{"compound": "orthorhombic Au₄CuSn", "space_group": "#65", "method": "GGA-PBEsol", "lowest zone-centre optic mode frequency (negative when imaginary) [cm⁻¹]": 62.57, "electron-phonon mass enhancement parameter λ": 0.482, "conduction-electron mean free path at 300 K [nm]": 9.569}
{"compound": "tetragonal BeCN₂", "space_group": "#122", "method": "GGA-PBEsol", "average volume per atom [A^3/atom]": 9}
{"compound": "rhombohedral zinc silicon nitride (ZnSiN₂)", "space_group": "#166", "method": "GGA-PBEsol", "reciprocal of the direction-averaged inverse hole effective mass [m₀]": 0.667, "arithmetic mean of the Voigt and Reuss shear moduli [GPa]": 126.8, "Young's modulus (Voigt–Reuss–Hill average) [GPa]": 325.6, "elastic stiffness coefficient c11 [GPa]": 544.0, "elastic stiffness coefficient c12 [GPa]": 132.3}
{"compound": "trigonal Sr₃FeNb₂O₉", "space_group": "#164", "method": "MACE-MPA-0 (machine-learned potential)", "elastic stiffness coefficient c11 [GPa]": 176.1, "elastic stiffness coefficient c12 [GPa]": 110.0, "elastic stiffness coefficient c13 [GPa]": 85.61, "elastic stiffness coefficient c33 [GPa]": 207.0, "elastic stiffness coefficient c44 [GPa]": -12.00}
{"compound": "orthorhombic InAlO₃", "space_group": "#36", "method": "HSE06+D3(BJ)", "bulk modulus B [GPa]": 80}
{"compound": "rhombohedral Ba₂NiHg", "space_group": "#160", "method": "r²SCAN", "remark": "without LO-TO splitting", "highest optical phonon frequency at Γ [cm⁻¹]": 130}
{"compound": "Mg2AgInTe4", "space_group": "I-42m", "method": "LDA", "ΔHf [eV atom⁻¹]": -0.5}
{"compound": "cubic Na₃YO₃", "space_group": "#221", "system": "at the lattice parameters of Na₃LaO₃", "method": "r2SCAN0", "calculated band gap [eV]": 3.8}
{"compound": "orthorhombic NbMnIrNi", "space_group": "#47", "method": "r2SCAN+rVV10", "N(E) within ~0.2 eV of EF [states/eV per atom]": 0.578, "average electron speed at the Fermi level [10⁵ m/s]": 3.943, "spin polarisation in the vicinity of the Fermi level [%]": -70.59, "largest local magnetic moment (spin contribution) [μB]": 3.233}
{"compound": "tetragonal CrRh₄CuGa₂", "space_group": "#123", "method": "r²SCAN", "average volume per atom [A^3/atom]": 13}
{"compound": "orthorhombic Pd₃Cu₂Ge", "space_group": "#65", "method": "PET-MAD-S 1.6 (machine-learned potential)", "remark": "without LO-TO splitting", "highest optical phonon frequency at Γ [cm⁻¹]": 211}
{"compound": "orthorhombic antimony trifluoride (SbF₃)", "space_group": "#63", "method": "GGA-PBEsol", "calculated band gap [eV]": 3.6, "lab value": "SbF3 (Ama2): optical gap 4.3 eV (UV-vis-NIR absorption edge)"}
{"compound": "monoclinic NbRh", "space_group": "#10", "system": "external pressure of 12 GPa", "method": "GGA-PBEsol", "average volume per atom [A^3/atom]": 15, "lab value": "NbRh (P4/mmm) at ambient pressure: volume 15.38 Å³/atom (diffraction)"}
{"compound": "LuCdPO", "space_group": "R-3m", "method": "TASK", "reciprocal of the direction-averaged inverse hole effective mass [m₀]": 0.431}
{"compound": "hexagonal NbCd₂", "space_group": "#191", "method": "WC", "N(E) within ~0.2 eV of EF [states/eV per atom]": 1.317, "average electron speed at the Fermi level [10⁵ m/s]": 2.514}
{"compound": "monoclinic BaBiAs", "space_group": "#11", "method": "HSE", "remark": "doubtful", "N(E) within ~0.2 eV of EF [states/eV per atom]": 0.284}
{"compound": "rhombohedral Ca₄MgSe₅", "space_group": "#166", "method": "GGA-PBEsol", "ΔHf [eV atom⁻¹]": -1.9}
{"compound": "orthorhombic ordered In₀.₂₅Al₀.₇₅As", "space_group": "#38", "method": "HSE", "average volume per atom [A^3/atom]": 24}
{"compound": "AlB2-type zirconium diboride", "system": "-2.4% axial strain in the [1-100] direction", "method": "HSE", "remark": "without LO-TO splitting", "highest optical phonon frequency at Γ [cm⁻¹]": 877}
{"compound": "tetragonal LaYCuZn", "space_group": "#99", "method": "N12", "elastic stiffness coefficient c13 [GPa]": 46.80, "elastic stiffness coefficient c33 [GPa]": 85.75, "elastic stiffness coefficient c44 [GPa]": 32.32, "Poisson's ratio (Hill)": 0.296, "polycrystalline longitudinal sound velocity [km s⁻¹]": 3.856, "polycrystalline transverse sound velocity [km s⁻¹]": 2.074}
{"compound": "rhombohedral In₂Ga₃P₃As₂", "space_group": "#160", "system": "under biaxial strain of +1% in the (11-20) plane", "method": "GGA-PBEsol", "lowest zone-centre optic mode frequency (negative when imaginary) [cm⁻¹]": 37.74}
{"compound": "orthorhombic ordered Cd₀.₂₅Zn₀.₇₅Te", "space_group": "#25", "method": "Stillinger-Weber (force field)", "average volume per atom [A^3/atom]": 30}
{"compound": "orthorhombic BaPtInSn₂", "space_group": "#44", "method": "HSE", "calculated band gap [eV]": 0.0}
{"compound": "tetragonal HfZr₂PbO₈", "space_group": "#121", "system": "external pressure of 10 GPa", "method": "mTASK", "calculated lowest direct bandgap [eV]": 3.383}